At the hybrid DFT (HSE06) level, a neutral Cu interstitial in 4H-GeC (calculated in a cell of 32 atoms) shows a computed width of the largest electronic gap close to E<sub>F</sub> of 2.714 eV and a computed E<sub>LUMO</sub> − E<sub>HOMO</sub> of 0.000 eV.
According to optB88-vdW, trigonal SnPt<sub>3</sub>S<sub>4</sub>Se<sub>4</sub> (space group P-3m1, trigonal) has a computed width of the largest electronic gap close to E<sub>F</sub> of 0.478 eV and a computed E<sub>LUMO</sub> − E<sub>HOMO</sub> of 0.478 eV.
At the hybrid DFT (HSE06) level, a neutral vacant Sb site (site 2 of 3) in orthorhombic InAl<sub>3</sub>PSb<sub>3</sub> (space group Pmm2, orthorhombic) (calculated in a cell of 32 atoms) (remark: doubtful: the cell, or its vacuum, may be too small for this result) shows a computed width of the largest electronic gap close to E<sub>F</sub> of 0.417 eV and a computed E<sub>LUMO</sub> − E<sub>HOMO</sub> of 0.417 eV.
According to DFT (r2SCAN), Ge substituting for Si in Ag2ZnSiS4 (space group Pmn21) (1 in 4) has a computed width of the largest electronic gap close to E<sub>F</sub> of 1.659 eV and a computed E<sub>LUMO</sub> − E<sub>HOMO</sub> of 1.659 eV. When undoped Ag2ZnSiS4 (Pc) is measured, the optical gap is 3.28 eV (at an unstated temperature, by diffuse reflectance spectroscopy).
According to r2SCAN+SOC, a neutral In-on-Sc antisite (site 1 of 3) in YSc6InN8 (space group C2/m) (32-atom cell) has a computed width of the largest electronic gap close to E<sub>F</sub> of 1.151 eV and a computed E<sub>LUMO</sub> − E<sub>HOMO</sub> of 1.151 eV.
According to DFT (r2SCAN), S at the Cl position in monoclinic Tl<sub>3</sub>ClBr<sub>2</sub> (space group C2/m, monoclinic) (1 of 5 replaced) has a computed width of the largest electronic gap close to E<sub>F</sub> of 2.179 eV and a computed E<sub>LUMO</sub> − E<sub>HOMO</sub> of 0.000 eV.
According to DFT (PBEsol), Ge at the Ga position (site 1 of 2) in monoclinic YSc<sub>2</sub>Ga<sub>3</sub>N<sub>6</sub> (space group C2/m, monoclinic) (1 of 9 replaced) has a computed width of the largest electronic gap close to E<sub>F</sub> of 1.342 eV and a computed E<sub>LUMO</sub> − E<sub>HOMO</sub> of 0.000 eV.
At the r2SCAN0 level, Sc at the Pb position in alpha-PbO<sub>2</sub> (1 of 8 replaced) shows a computed width of the largest electronic gap close to E<sub>F</sub> of 1.885 eV, a computed E<sub>LUMO</sub> − E<sub>HOMO</sub> of 1.885 eV, a cell spin magnetic moment of 1 μB and a largest local spin magnetic moment μ<sub>spin</sub> of 0.467 μB. In the lab, undoped PbO2 (β, P42/mnm) shows an optical gap of 1.7 eV.
According to B3LYP, orthorhombic Ta<sub>2</sub>O<sub>5</sub> (space group Cmmm, orthorhombic) has a computed width of the largest electronic gap close to E<sub>F</sub> of 3.921 eV and a computed E<sub>LUMO</sub> − E<sub>HOMO</sub> of 3.921 eV. In the lab, Ta2O5 (phase not stated) shows a band gap of 4.0 eV (approximate).
At the SCAN level, In at the Si position (site 5 of 7) in 21R-SiC (14.3% In-doped) shows a computed width of the largest electronic gap close to E<sub>F</sub> of 0.450 eV and a computed E<sub>LUMO</sub> − E<sub>HOMO</sub> of 0.000 eV. When undoped SiC (21R, R3m) is measured, the band gap is 2.86 eV (exciton energy gap, at 4.2 or 6 K).
According to hybrid DFT (HSE06), Ge at the Sb position (next to 2 Al, 1 Ga and 1 In) in monoclinic InGaAlSb<sub>3</sub> (space group Pm, monoclinic) (1 of 12 replaced) has a computed width of the largest electronic gap close to E<sub>F</sub> of 0.806 eV and a computed E<sub>LUMO</sub> − E<sub>HOMO</sub> of 0.000 eV.
According to WC, chalcopyrite CdGeAs<sub>2</sub> (space group I-42d, tetragonal) has a computed width of the largest electronic gap close to E<sub>F</sub> of 0.232 eV and a computed E<sub>LUMO</sub> − E<sub>HOMO</sub> of 0.232 eV. As measured, it has a band gap of 0.53 eV (chalcopyrite, 298 K).
At the DFT (r2SCAN) level, trigonal Ba<sub>3</sub>Ru<sub>2</sub>NiO<sub>9</sub> (space group P-3m1, trigonal) (remark: not the ground state) shows a computed width of the largest electronic gap close to E<sub>F</sub> of 0.584 eV and a computed E<sub>LUMO</sub> − E<sub>HOMO</sub> of 0.584 eV.
According to rev-vdW-DF2, Sn at the Si position (site 2 of 2) in monoclinic SiSe<sub>2</sub> (space group P2<sub>1</sub>/c, monoclinic) (1 of 8 replaced) has a computed width of the largest electronic gap close to E<sub>F</sub> of 1.472 eV and a computed E<sub>LUMO</sub> − E<sub>HOMO</sub> of 1.472 eV. Experimentally, undoped SiSe2 (phase not stated) has a band gap of 2.4 eV.
According to HSE12+SOC, Cs at the K position in cubic KNaTa<sub>2</sub>O<sub>6</sub> (space group Fm-3m, cubic) (1 of 4 replaced) has a computed width of the largest electronic gap close to E<sub>F</sub> of 3.932 eV and a computed E<sub>LUMO</sub> − E<sub>HOMO</sub> of 3.932 eV.
At the r2SCAN+rVV10 level, hexagonal Mg<sub>3</sub>N<sub>2</sub> (space group P6<sub>3</sub>/mmc, hexagonal) shows a computed width of the largest electronic gap close to E<sub>F</sub> of 1.928 eV and a computed E<sub>LUMO</sub> − E<sub>HOMO</sub> of 1.928 eV. In the lab, Mg3N2 (Ia-3) shows a band gap of 2.8 eV.
According to HSE06+D3(BJ), Lu substituting for Sn (3-fold site) in Sn3O4 (space group P21/c) (1 in 12) (remark: doubtful: a missing or small moment may come from starting with too little spin, or none) has a computed width of the largest electronic gap close to E<sub>F</sub> of 1.531 eV and a computed E<sub>LUMO</sub> − E<sub>HOMO</sub> of 0.000 eV. Experimentally, Sn3O4 (P21/c) has a band gap of 2.46 eV (powder, nanostructure, UV-vis diffuse reflectance).
According to hybrid DFT (HSE06), SrCrO4 (space group I41/a) has a computed width of the largest electronic gap close to E<sub>F</sub> of 3.998 eV and a computed E<sub>LUMO</sub> − E<sub>HOMO</sub> of 3.998 eV. Measurements on SrCrO4 (monazite-type, P21/c) find a band gap of 2.45 eV (optical absorption).
According to optB88-vdW+U, Al at the Ag position (site 2 of 2) in orthorhombic Ag<sub>3</sub>PSe<sub>4</sub> (space group Pmn2<sub>1</sub>, orthorhombic) (1 of 12 replaced) has a computed width of the largest electronic gap close to E<sub>F</sub> of 0.394 eV and a computed E<sub>LUMO</sub> − E<sub>HOMO</sub> of 0.394 eV.
At the DFT (LDA) level, a neutral Se-on-Sn antisite defect in a sheet of Sn<sub>2</sub>TeSe<sub>6</sub> (calculated in a cell of 27 atoms) shows a computed width of the largest electronic gap close to E<sub>F</sub> of 0.692 eV and a computed E<sub>LUMO</sub> − E<sub>HOMO</sub> of 0.692 eV.
According to GFN1-xTB (tight binding), tetragonal Ag<sub>3</sub>CuCl<sub>4</sub> (space group I-42m, tetragonal) has a computed width of the largest electronic gap close to E<sub>F</sub> of 1.866 eV and a computed E<sub>LUMO</sub> − E<sub>HOMO</sub> of 1.866 eV.
At the DFT (r2SCAN) level, As at the S position (site 4 of 7) in monoclinic ordered InSe<sub>0.125</sub>S<sub>0.875</sub> (space group Pm, monoclinic) (1 of 14 replaced) shows a computed width of the largest electronic gap close to E<sub>F</sub> of 0.977 eV and a computed E<sub>LUMO</sub> − E<sub>HOMO</sub> of 0.000 eV.
According to DFT (r2SCAN), hexagonal Al<sub>2</sub>O<sub>3</sub> (space group P6<sub>3</sub>/mmc, hexagonal) has a computed width of the largest electronic gap close to E<sub>F</sub> of 5.235 eV and a computed E<sub>LUMO</sub> − E<sub>HOMO</sub> of 5.235 eV. Measurements on Al2O3 (phase not stated) find a band gap of 8.7 eV.
According to RS-DDH, W2SSeTe2 (space group P3m1, trigonal) has a computed width of the largest electronic gap close to E<sub>F</sub> of 0.851 eV and a computed E<sub>LUMO</sub> − E<sub>HOMO</sub> of 0.851 eV.